trigonal Te (P3₁21, #152)
functional: PET-MAD-S 1.6 (machine-learned potential)
remark: doubtful: it relaxed to a cell whose proportions differ from the given one's by over 8%
V/N: 36.5 Å3/atom
lab value: volume 33.94 Å³/atom (diffraction)

cubic YOH (F-43m)
functional: MACE-MPA-0 (machine-learned potential)
V/N: 12.0 Å3/atom

monoclinic ordered CrTa₀.₅Nb₀.₅C₂ (P2/m, #10)
functional: r²SCAN
V/N: 10.2 Å3/atom

monoclinic CoMo₄Ni₃Si₄ (Pm, #6)
functional: GGA-PBEsol
V/N: 12.4 Å3/atom

rhombohedral HfLu₂O₆Sr (R-3, #148), (0001)-plane biaxial strain: -2%
functional: r²SCAN
V/N: 14.5 Å3/atom

tetragonal AlCa₂Cu₃Ge₄ (P-4m2, #115)
functional: PET-OMat-S (machine-learned potential)
V/N: 18.1 Å3/atom

rhombohedral Mg₂S₅Se₂Sn₅ (R3m, #160), (10-10)-plane biaxial strain: -0.8%
functional: MACE-MPA-0 (machine-learned potential)
V/N: 23.7 Å3/atom

In3AlP2Sb2 (Amm2), +1% uniaxial strain along [100]
functional: GGA-PBEsol
V/N: 28.5 Å3/atom

monoclinic ordered Ga₀.₂₅In₀.₂₅Al₀.₅N (C2/m, #12), +0.75% uniaxial deformation along [001]
functional: PET-OMat-S (machine-learned potential)
V/N: 10.0 Å3/atom

tetragonal CdPt₆Sc (P4/mmm, #123)
functional: r²SCAN+SOC
V/N: 15.9 Å3/atom

NbAg2 (Immm)
functional: PET-OMat-S (machine-learned potential)
V/N: 17.6 Å3/atom

tetragonal In₅RhSc (P4/mmm, #123), -0.5% uniaxial deformation along [100]
functional: GGA-PBEsol
V/N: 21.3 Å3/atom

L21 InNi₂U, (001)-plane biaxial strain: +1.2%
functional: HSE
remark: doubtful: the cells may be in different spin or electronic states, so their differences needn't come from the stated change
V/N: 17.1 Å3/atom

monoclinic Cu₇Pt₅ (Cm, #8), (001)-plane biaxial strain: +3%
functional: GGA-PBEsol
V/N: 13.2 Å3/atom

monoclinic ClPPd₂Sb₂ (P2₁, #4)
functional: r²SCAN
V/N: 20.8 Å3/atom

orthorhombic ordered Hf₀.₅Ti₀.₅O₂ (Cmmm, #65)
functional: TM
V/N: 11.5 Å3/atom

rhombohedral Al₅As₄In₂P₃ (R3m, #160), at 1 GPa
functional: PET-OMat-S (machine-learned potential)
V/N: 23.6 Å3/atom

tetragonal Ru₃Ti₅ (P4/mmm, #123)
functional: PET-OMat-S (machine-learned potential)
V/N: 15.1 Å3/atom

orthorhombic Al₃Fe₂Mn (Cmmm, #65), at 8 GPa
functional: GGA-PBEsol
V/N: 11.4 Å3/atom

tetragonal Al₅CuRh₄ (P4/mmm, #123)
functional: r²SCAN
V/N: 13.2 Å3/atom

orthorhombic AlNaSe₄Zn₂ (Ama2, #40)
functional: PET-OMAD-S (machine-learned potential)
V/N: 24.4 Å3/atom

orthorhombic AsCdNSi (I2₁2₁2₁, #24)
functional: BEEF-vdW
V/N: 18.6 Å3/atom

monoclinic Cu₂Pd₂Sn (C2/m, #12)
functional: PET-OMat-S (machine-learned potential)
V/N: 15.2 Å3/atom

rhombohedral Co₉Hf₂Ta (R-3m, #166)
functional: GGA-PBEsol
V/N: 12.1 Å3/atom

orthorhombic AlGeLaPt (Cmcm, #63), -1% uniaxial deformation along [010]
functional: GGA-PBEsol
V/N: 20.5 Å3/atom

GdFeO3-type LaO₃Ti, -0.8% uniaxial deformation along [001]
functional: PET-OMAD-S (machine-learned potential)
V/N: 12.3 Å3/atom
lab value: unstrained LaO3Ti (Pnma): volume 12.52 Å³/atom (diffraction)

trigonal CoCuH₆K₂ (P-3m1, #164)
functional: HSE
V/N: 12.9 Å3/atom

monoclinic Ba₂GeO₂S₂ (P2₁/m, #11)
functional: r²SCAN
V/N: 22.5 Å3/atom

rhombohedral Co₂Fe₂Mn₃ (R3m, #160), (0001)-plane biaxial strain: -0.5%
functional: HSE
V/N: 9.9 Å3/atom

cubic AuMgSb (F-43m, #216)
functional: PET-OMAD-S (machine-learned potential)
V/N: 22.4 Å3/atom

trigonal Ni₁₂Si₇Zr₂ (P-3, #147), (11-20)-plane biaxial strain: -1.2%
functional: GGA-PBEsol
V/N: 12.0 Å3/atom

Tl2Te (P-3m1), +1.5% biaxial strain in the (0001) plane
functional: MACE-MPA-0 (machine-learned potential)
V/N: 38.8 Å3/atom
lab value: unstrained Tl2Te (C2/c): volume 32.68 Å³/atom (293 K, diffraction)